First-principles data

We ran BLYP on AlHfN3Zr (P3m1) (remark: doubtful: it includes the strain energy of another functional's geometry) and found that its formation energy is -1.60 eV/atom.
When lithium indium telluride (LiInTe2) (I4/mcm) is calculated with DFT-PBE, the hole mass (harmonic mean over directions) is 0.448 m_e.
We ran DFT (LDA) on Mo3NbS8 (Pmm2) (+3% shear strain between [100] and [001]) and found that its density of states within about 0.4 eV of the Fermi level is 0.242 states/eV per atom, its energy relative to the unstrained cell is 4.087 meV/atom and its shear stress is 2.522 GPa.
We ran PET-OMat-S (machine-learned potential) on Cr3MnGaSn (P4mm) and found that its lowest optical phonon at the zone centre (negative if imaginary) is 99.86 cm⁻¹.
When rock-salt VO (Fm-3m) (-3% biaxial strain in the (110) plane) is calculated with AM05, the net magnetic moment is 0.00 μB/atom.
Experimentally, GeTe (R3m) has a density of 6.14 g/cm³. When germanium telluride (GeTe) (P6_3/mmc) is calculated with DFT (r2SCAN), the density is 4.973 g/cm³, the mean distance to the nearest neighbour is 2.917 Å, the lattice constant a is 5.052 Å, the lattice constant c is 6.050 Å and the mean distance from the Ge site to its 5 nearest neighbours is 2.960 Å.
When La4NiO8Pd (C2/m) (at 4.5 GPa) is calculated with r2SCAN+rVV10 (remark: not the ground state), the net magnetic moment is 0.14 μB/atom.
Experiment gives unstrained Ba2LaNbO6 (C2/m) a volume of 15.61 Å³/atom (300 K, diffraction). We ran DFT-PBEsol on Ba2LaNbO6 (C2/m) (-2% biaxial strain in the (001) plane) and found that its volume is 15.6 Å³/atom.
When Eu2Os2RuGa10 (P4/mbm) is calculated with PBE+U, the volume is 17.9 Å³/atom.
We ran DFT-PBEsol on Ge3Si4Sn5 (P3m1) (-4.5% uniaxial strain along [1-100]) (remark: doubtful) and found that its energy relative to the unstrained cell is 12.76 meV/atom.
When Co3Rh2Ru (P3m1) is calculated with MACE-MPA-0 (machine-learned potential), the volume is 12.7 Å³/atom.
When MgTe3 (P-42_1m) (-3% biaxial strain in the (001) plane) is calculated with DFT-PBEsol (remark: without LO-TO splitting), the highest zone-center phonon frequency is 264 cm-1.